First-principles data

CsLuS$_2$O$_8$ (space group C2/m, No. 12) (+1% biaxial strain in the (100) plane) was studied in PBE, where its calculated energy band gap equals 5.54 eV. Within PBEsol, TaWC$_2$ (space group C2/m, No. 12) is found to have a lattice parameter along the a axis of 10.31 Å, a b-axis lattice constant of 3.104 Å, a length of lattice vector c of 5.411 Å, a mass density of 15.16 g/cm³, a mean nearest-neighbour distance of 2.155 Å and a ∠(a, c) of the conventional cell of 100.2 deg. Within r2SCAN, spinel cobalt orthosilicate is found to have a total magnetic moment per atom of 0.86 μ_B/atom. C15 HfNi$_2$ (space group Fd$\bar{3}$m, No. 227) was studied in PBEsol (remark: doubtful), where its single-crystal elastic constant C11 equals 307.3 GPa, its single-crystal elastic constant C12 equals 142.5 GPa, its ν$_H$ equals 0.296 and its polycrystalline longitudinal sound velocity equals 5.111 km/s. Within HSE06@PBE, a 2D sheet of ZrS$_2$ (zirconium disulfide) (+3% biaxial strain in its plane) is found to have an electron affinity of 5.43 eV. ScFeAl$_2$O$_6$ (space group P$\bar{3}$m1, No. 164) was studied in PBE (remark: not the ground state; doubtful: the gap is so narrow that the bands may be inverted), where its CBM effective mass equals 2.01 m_e. Within PBEsol, Au$_2$BiGaO$_4$ (space group P$\bar{3}$m1, No. 164) (remark: doubtful: the gap is so narrow that the bands may be inverted) is found to have a directionally averaged hole effective mass (harmonic mean) of 0.440 m_e. Within LDA, HfSnSSe$_3$ (space group P3m1, No. 156) is found to have a CBM effective mass of 0.37 m_e. Within PBEsol, Co$_2$PtGe (space group Fm$\bar{3}$m, No. 225) is found to have a total magnetic moment per atom of 0.63 μ_B/atom. GaAlNAs (space group Pmm2, No. 25) was studied in PBEsol, where its volume equals 16.0 A^3/atom. MgMnV$_4$O$_8$ (space group Imm2, No. 44) was studied in r2SCAN, where its total magnetic moment per atom equals 0.35 μ_B/atom. Within MACE-MPA-0 (machine-learned potential), CaCu2O2 (space group I41/amd) (+1.6% uniaxial strain along [110]) is found to have a strain-induced change in total energy of 0.636 meV atom⁻¹ and a uniaxial stress (tension positive) of 0.934 GPa. Within PBE0@PBE, CsTlI2 (space group P-3m1) is found to have a calculated lowest direct bandgap of 4.501 eV. Mn$_3$FeP$_4$ (space group Pm, No. 6) was studied in AM05, where its DOS within ~0.2 eV of E$_F$ equals 0.721 states/eV per atom, its near-E$_F$ spin polarization equals -42.59 % and its maximum local spin moment equals 1.365 μ_B. Within revTPSS, LaScAl$_2$O$_6$ (space group Imm2, No. 44) is found to have a directionally averaged hole effective mass (harmonic mean) of 1.065 m_e. Within rev-vdW-DF2, In$_2$GaSeS$_3$ (space group P3m1, No. 156) (+1.5% uniaxial strain along [11-20]) is found to have a DOS within ~0.2 eV of E$_F$ of 0.430 states/eV per atom, a strain-induced change in total energy of 0.109 meV atom⁻¹ and a uniaxial stress (tension positive) of 0.398 GPa. Within HSE06, Pb2CdSn3Te6 (space group P4/mmm) (-1% uniaxial strain along [110]) is found to have a calculated energy band gap of 0.00 eV. Within PBEsol, HgAgBr$_2$ (space group R3m, No. 160) is found to have an enthalpy of formation of -0.24 eV atom⁻¹. perovskite-type Mn$_4$C (-3% biaxial strain in the (111) plane) was studied in optB86b-vdW (remark: doubtful), where its DOS within ~0.2 eV of E$_F$ equals 0.843 states/eV per atom, its near-E$_F$ spin polarization equals 49.69 %, its maximum local spin moment equals 2.993 μ_B, its strain-induced change in total energy equals 26.94 meV atom⁻¹ and its mean biaxial stress (tension positive) equals -14.13 GPa. Experimentally, unstrained PdFe (alloy, Fm-3m) has an ordered moment of 2.95 μB (for Fe, neutron diffuse scattering). Within PW91, PdFe (space group P4/mmm, No. 123) (on the lattice of NiFe) is found to have a DOS within ~0.2 eV of E$_F$ of 0.549 states/eV per atom, an average Fermi velocity of 5.249 10⁵ m/s, a near-E$_F$ spin polarization of -29.52 % and a maximum local spin moment of 2.632 μ_B. Ti2Pt2GeSi (space group Pmn21) (+0.5% uniaxial strain along [010]) was studied in r2SCAN, where its volume equals 15.2 A^3/atom. Sb7As (space group R3m) was studied in PBE, where its mass density equals 6.216 g/cm³, its mean nearest-neighbour distance equals 2.852 Å, its lattice parameter along the a axis equals 8.617 Å, its length of lattice vector c equals 11.55 Å and its average As-site bond length (6 nearest neighbors) equals 3.168 Å. Within rigid-ion Morse (force field), ordered Ge$_{0.5}$Si$_{0.5}$O$_2$ (space group F$\bar{4}$3m, No. 216) is found to have a lowest optical-branch frequency at the BZ center (negative for an imaginary mode) of 75.07 cm⁻¹. Within r2SCAN, ordered Sc$_{0.5}$Al$_{0.5}$N (space group I$\bar{4}$2d, No. 122) is found to have a volume of 12.3 A^3/atom. ordered In$_{0.25}$Ga$_{0.75}$Se (space group P3m1, No. 156) (+1.2% uniaxial strain along [11-20]) was studied in HSE06+D3(BJ), where its calculated lowest direct bandgap equals 1.272 eV. Hf$_4$CP$_4$ (space group I4/mmm, No. 139) (-3.6% biaxial strain in the (001) plane) was studied in PET-OMat-S (machine-learned potential), where its strain-induced change in total energy equals 33.75 meV atom⁻¹ and its mean biaxial stress (tension positive) equals -6.712 GPa. Within PBE, Ni$_2$AlAs (space group Pmn2$_1$, No. 31) (+1.6% biaxial strain in the (001) plane) is found to have a longest Al bond length in the first coordination shell of 2.863 Å and an out-of-plane strain ε$_⊥$ for the (001) orientation of -1.896 %. Within LDA, ordered Zr$_{0.5}$Ti$_{0.5}$Si$_2$ (space group Amm2, No. 38) (+1.2% biaxial strain in the (001) plane) is found to have a DOS within ~0.2 eV of E$_F$ of 0.248 states/eV per atom. Within GW (G₀W₀@PBE), HfSi$_2$C$_3$ (space group Cmc2$_1$, No. 36) is found to have a calculated lowest direct bandgap of 0.517 eV. Within PBEsol, LiInO$_2$ (lithium indium oxide) (space group P4/mmm, No. 123) (started as P4/mmm) is found to have an enthalpy of formation of -1.44 eV atom⁻¹. ordered W$_{0.5}$Mo$_{0.5}$N (space group R3, No. 146) (+1.2% biaxial strain in the (11-20) plane) was studied in PBEsol, where its length of lattice vector c equals 17.27 Å, its mass density equals 12.78 g/cm³, its mean nearest-neighbour distance equals 2.170 Å, its min. W–1NN distance equals 2.162 Å, its longest W bond length in the first coordination shell equals 2.180 Å and its out-of-plane strain ε$_⊥$ for the (11$\bar{2}$0) orientation equals -0.906 %. Within Stillinger-Weber (force field), Cd4SSeTe2 (space group R3m, rhombohedral) is found to have a K$_0$ of 48 GPa.